Crystal	Symmetry	System	observed	Functional	Remark	Result
Ba<sub>2</sub>LaTaO<sub>6</sub>	R-3	indium dopant on a tantalum site, 1 in every 4 substituted	-	HSE06	-	computed widest gap near the Fermi level 4.656 eV; computed gap between filled and empty levels 0.000 eV
SrAg<sub>2</sub>GeS<sub>4</sub>	I222	sodium dopant on a silver site, 1 in every 8 substituted	undoped SrAg2GeS4 (tetragonal): band gap = 1.73 eV	DD-RSH-CAM	-	computed widest gap near the Fermi level 2.122 eV; computed gap between filled and empty levels 2.122 eV
Na<sub>2</sub>PdS<sub>2</sub>	Cmc2<sub>1</sub>	oxygen dopant on a sulfur site (5-fold site), 1 in every 20 substituted	-	HISS+SOC	-	computed widest gap near the Fermi level 2.659 eV; computed gap between filled and empty levels 2.659 eV
Cu<sub>2</sub>CdSnTe<sub>4</sub>	I-42m	-	-	r²SCAN+D3(BJ)	-	computed widest gap near the Fermi level 0.491 eV; computed gap between filled and empty levels 0.164 eV
Ni2GeO4	Fd-3m	-	-	evGW0@r²SCAN	-	computed widest gap near the Fermi level 3.814 eV; computed gap between filled and empty levels 3.814 eV
MgCd<sub>7</sub>Te<sub>8</sub>	Fmm2	neutral tellurium vacancy (site 4 of 4), 32 atoms per supercell	-	r²SCAN	-	computed widest gap near the Fermi level 1.404 eV; computed gap between filled and empty levels 1.404 eV
monoclinic wolframite scandium niobate	-	rhenium dopant on a niobium site, 25% Re doping	undoped ScNbO4 (monoclinic wolframite-type, P2/c): band gap = 4.8 eV (powder, UV-vis diffuse reflectance)	TASK	-	computed widest gap near the Fermi level 2.244 eV; computed gap between filled and empty levels 0.517 eV
alpha-SrCN2	Pnma	Se substituting for N (site 1 of 2), 1 in 16	-	HSE12	-	computed widest gap near the Fermi level 2.602 eV; computed gap between filled and empty levels 2.602 eV; net spin moment of the cell 1 μB; largest spin moment on one atom 0.139 μB
Zn3In2Ge3N8	Pm	-	-	GW (G0W0 from r²SCAN)	-	computed widest gap near the Fermi level 1.165 eV; computed gap between filled and empty levels 1.165 eV
YFBr<sub>2</sub>	-	neutral bromine vacancy in a sheet, 36 atoms per supercell	-	HSE06	-	computed widest gap near the Fermi level 4.197 eV; computed gap between filled and empty levels 0.743 eV; net spin moment of the cell 1 μB; largest spin moment on one atom 0.182 μB
TaIrO<sub>4</sub>	C2/m	neutral iridium-on-tantalum antisite defect, 48 atoms per supercell	-	DD-PBE0	doubtful	computed widest gap near the Fermi level 0.643 eV
LiAuC<sub>2</sub>	P-6m2	cadmium dopant on a gold site, 1 in every 12 substituted	-	PBEsol	-	computed widest gap near the Fermi level 0.949 eV; computed gap between filled and empty levels 0.000 eV
In<sub>4</sub>Se<sub>3</sub>S	-	neutral indium vacancy (site 8 of 8) in a sheet, 32 atoms per supercell	-	HSE03	doubtful: the cells may differ in a second way, such as a distortion that only some of them made, so their differences needn't come from the stated change	computed widest gap near the Fermi level 1.563 eV; net spin moment of the cell 1 μB; largest spin moment on one atom 0.251 μB
ReSeTe	-	atomically thin sheet	-	HSE06	-	computed widest gap near the Fermi level 1.707 eV; computed gap between filled and empty levels 1.707 eV
cadmium stannate (Cd<sub>2</sub>SnO<sub>4</sub>)	C2/m	neutral cadmium-on-tin antisite defect, 28 atoms per supercell	-	HSE06	-	computed widest gap near the Fermi level 0.870 eV; computed gap between filled and empty levels 0.000 eV; net spin moment of the cell 2 μB; largest spin moment on one atom 0.244 μB
NbBr<sub>2</sub>I<sub>2</sub>	Immm	sulfur dopant on a bromine site, 1 in every 12 substituted	-	rVV10	-	computed widest gap near the Fermi level 0.482 eV; computed gap between filled and empty levels 0.482 eV
K6CuSi2O8	P-1	S substituting for O (site 3 of 4), 12.5% S	-	ωB97X	-	computed widest gap near the Fermi level 7.821 eV; computed gap between filled and empty levels 7.821 eV; net spin moment of the cell 1 μB; largest spin moment on one atom 0.615 μB
ZnIn2SnP4	I-42m	-	-	HSE06	-	computed widest gap near the Fermi level 1.512 eV; computed gap between filled and empty levels 1.512 eV
HgS	P42/mnm	neutral S vacancy, 32-atom cell	undoped HgS (P3121): band gap = 2.1 eV (red form)	M06-HF	-	computed widest gap near the Fermi level 5.583 eV; computed gap between filled and empty levels 5.583 eV
CsZn4As3	P4/mmm, no. 123	-	-	r²SCAN0+SOC	-	computed widest gap near the Fermi level 1.398 eV; computed gap between filled and empty levels 1.398 eV
magnesium cyanamide (MgCN<sub>2</sub>)	R-3m	-	-	HSE06+SOC	-	computed widest gap near the Fermi level 5.055 eV; computed gap between filled and empty levels 5.055 eV
In<sub>2</sub>S<sub>2</sub>Se	-	atomically thin sheet	-	HISS	-	computed widest gap near the Fermi level 1.636 eV; computed gap between filled and empty levels 1.636 eV
KGa<sub>3</sub>	F222	aluminum dopant on a gallium site (5-fold site), 1 in every 18 substituted	-	HISS	-	computed widest gap near the Fermi level 0.601 eV; computed gap between filled and empty levels 0.601 eV
LiNbO3-type MgTiO3	R3c	P substituting for Mg, 1 in 8	undoped MgTiO3 (geikielite, R-3): band gap = 3.7 eV	DD-RSH-CAM	doubtful	computed widest gap near the Fermi level 2.553 eV
Sc<sub>3</sub>Ga<sub>2</sub>Al<sub>3</sub>N<sub>8</sub>	P3m1	neutral gallium vacancy (site 1 of 2), 64 atoms per supercell	-	r²SCAN+D3(BJ)-ATM	doubtful	computed widest gap near the Fermi level 0.905 eV
Ag3AsS4	Pmn21	-	-	r²SCAN0	doubtful	computed widest gap near the Fermi level 2.668 eV
Ga<sub>2</sub>SSe<sub>2</sub>	Imm2	-	-	HSE06	-	computed widest gap near the Fermi level 2.373 eV; computed gap between filled and empty levels 2.373 eV
MnSn<sub>2</sub>O<sub>2</sub>Cl<sub>2</sub>	-	tellurium dopant on a chlorine site in a sheet, 1 in every 10 substituted	-	r²SCAN+rVV10	not the ground state	computed widest gap near the Fermi level 1.499 eV; computed gap between filled and empty levels 0.065 eV
WAlO<sub>4</sub>	C2/m	titanium dopant on an aluminum site, 1 in every 8 substituted	-	PBEsol	-	computed widest gap near the Fermi level 0.899 eV; computed gap between filled and empty levels 0.000 eV
B1 lead sulfide	-	magnesium dopant on a lead site, 3.7% Mg doping	undoped PbS (Fm-3m): band gap = 0.4 eV (bulk)	TPSS	-	computed widest gap near the Fermi level 0.551 eV; computed gap between filled and empty levels 0.551 eV
Na<sub>2</sub>HgSe<sub>2</sub>	I4/mmm	-	-	GW (G0W0 from r²SCAN)	-	computed widest gap near the Fermi level 2.666 eV; computed gap between filled and empty levels 2.666 eV
Zn4SSeTe2	R3m	neutral S-on-Te antisite (site 1 of 2), 32-atom cell	-	evGW0@r²SCAN	-	computed widest gap near the Fermi level 1.589 eV; computed gap between filled and empty levels 1.589 eV